DFT results

When rock-salt InAs (Fm-3m) is calculated with LDA, the V/N is 22.0 Å³/atom. Experimentally, InAs (F-43m) has a volume of 27.79 Å³/atom (diffraction).

When CdHg3Zn3Te7 (R3m, rhombohedral) (biaxial ε∥ = +2.4%, (0001) plane) is calculated with r2SCAN, the V/N is 33.5 Å³/atom.

We ran PBEsol on Cu3Ag2Sn (Amm2, orthorhombic) and found that its V/N is 14.9 Å³/atom.

We ran PBEsol on Hf9Ta2NbO3 (P-3m1, trigonal) (under uniaxial strain of -1.5% in the [0001] direction) and found that its V/N is 16.8 Å³/atom.

When TiNbGaC (P-6m2) is calculated with HSE06, the V/N is 13.8 Å³/atom.

When C5H4F2OS2 (C2/c, monoclinic) is calculated with rVV10, the V/N is 12.6 Å³/atom.

When Be2GeSiAs4 (P1) is calculated with HSE06, the V/N is 19.3 Å³/atom.

We ran PET-OMAD-S (machine-learned potential) on Mg2Cd5STe6 (Cm, monoclinic) (under uniaxial strain of +2% in the [010] direction) and found that its V/N is 32.6 Å³/atom.

We ran PBEsol on MgAu2CoC (P4/mmm, tetragonal) and found that its V/N is 14.0 Å³/atom.

We ran SevenNet-0+D3(BJ) (machine-learned potential) on CrI2 (Cmc21) (remark: doubtful: it relaxed to a cell whose proportions differ from the given one's by over 8%) and found that its V/N is 29.7 Å³/atom. As measured, CrI2 (Cmc21) has a volume of 33.43 Å³/atom (diffraction).

When Cs2HAuCl6 (I4/mmm, tetragonal) is calculated with r2SCAN, the V/N is 28.9 Å³/atom.

We ran rSCAN on Ge7Si (Cm, monoclinic) (under uniaxial strain of +0.75% in the [100] direction) and found that its V/N is 22.7 Å³/atom.

We ran r2SCAN on NaAu2PO4 (I-42m, tetragonal) and found that its V/N is 13.5 Å³/atom.

When Cu4ReTe3Se (Cm, monoclinic) is calculated with MACE-MPA-0 (machine-learned potential), the V/N is 22.5 Å³/atom.

When LiTaO2 (P63/mmc) is calculated with MACE-MPA-0 (machine-learned potential), the V/N is 9.9 Å³/atom.

We ran r2SCAN on Hf3TiTa4Si4 (Amm2, orthorhombic) (under uniaxial strain of -2% in the [010] direction) and found that its V/N is 17.2 Å³/atom.